| Compound | Symmetry | Case | Method | Remark | Result | experiment |
|---|---|---|---|---|---|---|
| tetragonal Sr2HfSe4 | #139 | on the lattice of Ba2HfSe4 | r²SCAN | - | computed Eg (direct) 1.071 eV | - |
| hexagonal SrHOI | #186 | - | GGA-PBEsol | - | computed Eg (direct) 3.504 eV | - |
| ZnSnP2 | P-4m2 | -2% biaxial strain in the (001) plane | HSE | - | computed Eg (direct) 1.523 eV | unstrained ZnSnP2 (I-42d): band gap 1.66 eV (298 K, direct) |
| tetragonal CsRbK2Se2 | #99 | - | HSE | - | computed Eg (direct) 2.810 eV; hole effective mass (harmonic mean over directions) 1.623 m0 | - |
| orthorhombic GaAl2N3 | #44 | +0.75% uniaxial strain along [001] | GGA-PBEsol | - | computed Eg (direct) 3.165 eV | GaAl2N3 (alloy, P63mc): band gap 4.87 eV (film, optical transmittance and reflectance) |
| chalcopyrite zinc germanium phosphide | #122 | +0.5% biaxial strain in the (110) plane | HSEsol+SOC | - | computed Eg (direct) 1.943 eV; ΔE vs. the undeformed cell 0.592 meV/atom; avg. in-plane stress (+ = tension) 0.962 GPa | unstrained ZnGeP2 (chalcopyrite, I-42d): smallest direct gap 2.37 eV (300 K, A transition, pseudodirect material) |
| coesite (silica) | - | +1.2% biaxial strain in the (100) plane | DD-r2SCANH | - | computed Eg (direct) 10.29 eV | unstrained SiO2 (P42/mnm): optical gap 8.75 eV (single crystal, 290 K, optical absorption threshold) |
| rhombohedral Mg2Hg5S7 | #160 | +4.5% shear strain between [0001] and [1-100] | r2SCAN+rVV10+SOC | - | computed Eg (direct) 0.335 eV | - |
| fluorite-type strontium chloride | - | +1.2% biaxial strain in the (111) plane | r²SCAN | - | computed Eg (direct) 6.000 eV | unstrained SrCl2 (Fm-3m): band gap 7.5 eV (Cl K and L2) |
| hexagonal RbCuS | #194 | - | HSE | - | computed Eg (direct) 1.517 eV; hole effective mass (harmonic mean over directions) 0.370 m0; polycrystalline shear modulus in the Voigt-Reuss-Hill approximation 25.87 GPa; Hill Young's modulus EH 64.10 GPa; elastic stiffness constant C11 98.08 GPa; elastic stiffness constant C12 31.84 GPa | - |
| rhombohedral Cu3VS3Se | #160 | -0.75% uniaxial strain along [11-20] | r2SCAN+SOC | - | computed Eg (direct) 1.465 eV | - |
| AgTlGeSe4 | I-4 | - | GGA-PBEsol | doubtful: the gap is so narrow that the bands may be crossed or inverted | computed Eg (direct) 0.103 eV | - |
| monoclinic MgCd3SeTe3 | #6 | - | optB88-vdW | - | computed Eg (direct) 0.601 eV | - |
| monoclinic Mg5S3Se2 | #8 | +1.2% biaxial strain in the (001) plane | DD-PBE0 | - | computed Eg (direct) 4.552 eV | - |
| orthorhombic SrVNO2 | #46 | - | DD-RSH-CAM+SOC | - | computed Eg (direct) 3.680 eV | - |
| CuGa3P2Se2 | P-4m2 | on the lattice of CuAl3P2Se2 | HSEsol | - | computed Eg (direct) 1.506 eV | - |
| orthorhombic Ga2Sc2BN5 | #44 | on the lattice of Ga2Al2BN5 | r²SCAN | - | computed Eg (direct) 2.535 eV | - |
| trigonal InGa3Te3Se | #156 | +0.75% biaxial strain in the (0001) plane | HSE06+D3 | - | computed Eg (direct) 1.130 eV; ΔE vs. the undeformed cell 0.887 meV/atom; avg. in-plane stress (+ = tension) 1.246 GPa | - |
| rhombohedral LiScSn2O6 | #146 | -2.4% uniaxial strain along [0001] | HSE | - | computed Eg (direct) 4.677 eV; ΔE vs. the undeformed cell 4.149 meV/atom; uniaxial stress (tension positive) -4.824 GPa | - |
| Cs2La2ZnCdS6 | Amm2 | - | HSE | - | computed Eg (direct) 3.694 eV | - |
| rhombohedral CsSbS2 | #160 | - | MN12-SX | - | computed Eg (direct) 1.839 eV | - |
| tetragonal Al2PBi | #122 | +3% uniaxial strain along [001], other dimensions held | HSE | - | computed Eg (direct) 1.667 eV | - |
| Ca2MgPAs | Cmc21 | - | B1WC | - | computed Eg (direct) 2.368 eV | - |
| BeAg2I4 | I-42m | - | DD-r2SCANH | - | computed Eg (direct) 4.362 eV | - |